Ge2SeSnTe2 in P3m1 by PET-OMat-S (machine-learned potential) => volume 28.5 Å³ per atom
Mo3S4Se2, As atom occupying a S lattice site (site 4 of 4) in a sheet, 1 in 12 by PBE => computed widest gap near the Fermi level 1.762 eV, computed gap between filled and empty levels 0.000 eV
CsRbH2 in R-3m, neutral Rb-on-Cs antisite, 28-atom cell, from the pure elements by WC (remark: doubtful: it includes the strain energy of another functional's geometry) => defect formation energy 0.08 eV
O2Zr in P42/nmc by PBEsol => energy of formation -3.51 eV per atom [expt.: O2Zr (monoclinic, P21/c): formation enthalpy = -1100 kJ/mol (298 K)]
Cd2AsCl in P3m1, (11-20) surface, 6.6 Å film by PBE+D3 => electron affinity 4.22 eV
Ti5SiN8 in I-4, neutral N interstitial, 28-atom cell by PBEsol (remark: doubtful) => computed widest gap near the Fermi level 0.373 eV
GeHfO4 in I41/a, neutral vacant Ge site, 24-atom cell by PBEsol (remark: doubtful) => largest spin moment on one atom 0.425 μB
O2Si in I-4 by non-SCC DFTB (tight binding) (remark: doubtful) => volume 14.9 Å³ per atom [expt.: O2Si (P3221): volume = 13.03 Å³/atom (diffraction)]
Nb3Ir in Pm-3n by PBEsol => lattice constant a 5.110 Å [expt.: a = 5.139 Å (A15)]
tetragonal scheelite IKO4, (001) facet, 13.0 Å film by PBE => surface energy 0.13 J/m²
Mn2SbPSe6 in R3, sheet, 1 layer by r2SCAN (remark: doubtful: it includes the strain energy of another functional's geometry) => energy of formation -0.41 eV per atom
K2NiF4-type CrO4Sr2, (001) facet, 6.4 Å film by PBEsol (remark: doubtful: it includes the strain energy of another functional's geometry) => surface energy 0.67 J/m²
Al3AsPSb in Cm, (010) facet, 4.1 Å film by HSE06@PBE => computed smallest direct gap 2.631 eV
Ga2InN3 in P-3m1 by PBEsol => computed band gap 0.42 eV
As4HfZr in Pmn21, (100) facet, 7.3 Å film by PBEsol => mean distance to the nearest neighbour 2.633 Å, distance between the film's outermost nuclei 6.166 Å, shortest distance between two atoms 2.532 Å
B4Fe2Mo in Immm, (001) facet, 18.9 Å film by PBE => density of states within about 0.2 eV of the Fermi level 0.505 states/eV per atom, spin polarisation near the Fermi level -55.18 %, largest spin moment on one atom 1.735 μB
NiZn, (110) thin film, about 8 Å thick, with Pt for the outermost Zn by PBE => net moment 0.08 μB per atom
chalcopyrite ZnSiAs2 in I-42d, neutral As vacancy, 32-atom cell by PBEsol+D3(BJ) => net spin moment of the cell 0.916 μB, largest spin moment on one atom 0.199 μB
SrCaSn2O6 in Fm-3m by MACE-MPA-0 (machine-learned potential) => bulk modulus 146 GPa
NaMoO2 in R-3m, (11-20) surface, 5.6 Å film by r2SCAN => electron affinity 1.85 eV
CuO2Sn in P4mm, 2D form, 2 layers by rVV10 => mean distance to the nearest neighbour 2.039 Å, height between the outermost atoms 6.017 Å, mean spacing of the layers 4.441 Å
Al2Ga3P5 in R3m, (11-20) facet, 7.8 Å film by r²SCAN+D3(BJ) => electron affinity 4.18 eV
GeS3Sn4Te2 in Cm, neutral Ge interstitial, 30-atom cell, from the pure elements by PBEsol (remark: doubtful) => defect formation energy 1.50 eV
γ-InSe in R3m, 2D form, 2 layers by LDA => electron affinity 4.70 eV [expt.: InSe (layered, R3m): electron affinity = 4.45 eV (few layers)]